Computed values

According to BLYP, triclinic Si10C8SnGe [P1] (remark: doubtful: it includes the strain energy of another functional's geometry) has a mixing energy relative to Si5C4Ge and Si5C4Sn in the Cm structure of 0.883 meV per atom. According to r2SCAN, the hexagonal CuAl(11-20) surface [P-6m2] (6.9 Å slab) has a vacuum work function of 4.22 eV. At the PBEsol level, trigonal Bi2NiPd [P-3m1] shows a cell length a of 4.186 angstrom, a c-axis length of 5.408 angstrom, a density ρ of 11.80 g/cc, an average nearest-neighbor distance ⟨dNN⟩ of 2.713 angstrom and a shortest interatomic contact of 2.704 angstrom. At the PBEsol level, the neutral V_Mg defect in triclinic MgH2MoO5 [P-1] (36-atom cell, chemical potentials of the pure elements) shows a formation energy of 8.70 eV. At the PET-OMAD-S+D3(BJ) (machine-learned potential) level, tetragonal Ga2NaKTe4 [I422] shows an isotropic shear modulus μ (Hill approximation) of 20.32 GPa, a Young's modulus E in the Hill approximation of 48.93 GPa, an elastic constant C11 of 48.37 GPa, an elastic constant C12 of 22.00 GPa, an elastic constant C13 of 8.38 GPa and an elastic constant C33 of 74.61 GPa. According to PBE+D3, the trigonal AlInPSb(11-20) surface [P3m1] (6.4 Å slab) has an E_vac − E_VBM of 4.80 eV. At the PBE level, the orthorhombic OsB2(100) surface (5.8 Å slab) shows a computed VBM–CBM gap of 0.00 eV. Experimentally, bulk OsB2 (orthorhombic, Pmmn) has a band gap of 0 eV (metallic, no gap). According to PBEsol, a (111) film of CoSi2 (about 9 Å thick, with W for the outermost Si) has a magnetization M of 0.15 μ_B/atom. According to Stillinger-Weber (force field), rhombohedral Hg4Cd4TeS3Se4 [R3m] has an isotropic shear modulus μ (Hill approximation) of 25.71 GPa, a Young's modulus E in the Hill approximation of 66.65 GPa, an elastic constant C11 of 91.05 GPa, an elastic constant C12 of 36.81 GPa, an elastic constant C13 of 34.75 GPa and an elastic constant C33 of 95.84 GPa. According to PBE, the trigonal Fe2Mn(0001) surface [P-3m1] (4.8 Å slab) has a density of states within about 0.2 eV of the Fermi energy of 0.976 states/eV per atom, a spin polarization near the Fermi level of -16.79 % and a maximum atom-resolved spin moment of 2.783 μ_B. According to SevenNet-0 (machine-learned potential), the trigonal Al2YSi2(11-20) surface [P-3m1] (10.4 Å slab) has a surface energy σ of 0.90 J m-2. According to PBE, the tetragonal PbCdPt(100) surface [P4/nmm] (9.5 Å slab) has a surface energy σ of 0.53 J m-2. At the PBE level, monoclinic NbLuO4 [P2/c] shows a shortest interatomic contact of 1.867 angstrom. At the HSE06@PBE level, trigonal GaInN2 [P3m1] shows a computed direct gap Eg,dir of 1.380 eV. Experiment gives In0.5Ga0.5N (alloy, wurtzite, P63mc) a band gap of 1.75 eV (film, 295 K, optical absorption). At the PBE level, the orthorhombic Ni2SiGe(010) surface [Pmc21] (5.7 Å slab) shows a vacuum work function of 4.38 eV. According to PET-OMat-S (machine-learned potential), the rhombohedral GaBSb2(11-20) surface [R3m] (8.0 Å slab) has a surface energy σ of 0.43 J m-2. According to rev-vdW-DF2, the Ge_As defect in cubic AlNb6As [Pm-3] (substitution level 1/4) has a density of states within about 0.4 eV of the Fermi energy of 1.020 states/eV per atom. At the PET-OMat-S (machine-learned potential) level, the monoclinic NbTaC2(010) surface [C2/m] (9.5 Å slab) shows a surface energy σ of 2.81 J m-2. At the WC level, the orthorhombic TaAgS3(110) surface [Cmcm] (9.7 Å slab) shows an E_vac − E_VBM of 5.45 eV. According to PBE+D3(BJ), the monoclinic BaSeS3(001) surface [P21/m] (13.6 Å slab) (remark: doubtful: it includes the strain energy of another functional's geometry) has a surface energy σ of 0.38 J m-2. At the PBE level, the L12 Pd3Ti(111) surface (8.9 Å slab) shows a vacuum work function of 4.97 eV. At the HSE03 level, cubic ZrSi2N4 [Fd-3m] shows a computed VBM–CBM gap of 4.10 eV. According to EAM (force field), cubic Ti2CoFe [Fm-3m] has a Debye temperature from elastic constants of 370.9 K. According to SevenNet-0 (machine-learned potential), InGaSb2 [P3m1] has a cell volume per atom of 33.3 Å³/atom. According to PBE+rVV10L, a nanosheet of monoclinic SnTiS4 [C2/m] (1L nanosheet) has an E_vac − E_VBM of 6.33 eV. At the r2SCAN level, the orthorhombic Ta3N5(001) surface [Cmcm] (20.7 Å slab) shows an E_vac − E_VBM of 4.96 eV. As measured, Ta3N5 (orthorhombic, Cmcm) has an ionisation energy of 6.2 eV (nanostructure, UPS). According to PBEsol, the P_C defect in orthorhombic Si2CGe [Pmn21] (12.5% P doping) has a cell length a of 3.500 angstrom, a lattice parameter b of 7.168 angstrom, a c-axis length of 4.882 angstrom, a ⟨dNN⟩ (dopant site, 4-fold coordination) of 2.278 angstrom and a volume change per atom of 4.168 %. According to MACE-MPA-0 (machine-learned potential), the neutral V_Cs defect in rhombohedral CaCsH3 [R-3m] (-1% biaxial strain in the (111) plane of the ordered structure, 45-atom supercell, referenced to the pure elements) has a formation energy of 2.30 eV. At the r2SCAN level, the orthorhombic Mo2W3(010) surface [Fmmm] (9.0 Å slab) (remark: doubtful: it includes the strain energy of another functional's geometry) shows a surface energy σ of 3.36 J m-2. According to PBEsol, the trigonal Al3NbTi2(10-10) surface [P-3m1] (3.9 Å slab) has a surface energy σ of 2.06 J m-2. At the r2SCAN level, orthorhombic WCoP [Pnma] shows a density of states within about 0.4 eV of the Fermi energy of 0.575 states/eV per atom. At the r2SCAN level, the layered TiLiO2(11-20) surface (7.2 Å slab) shows a vacuum work function of 2.38 eV.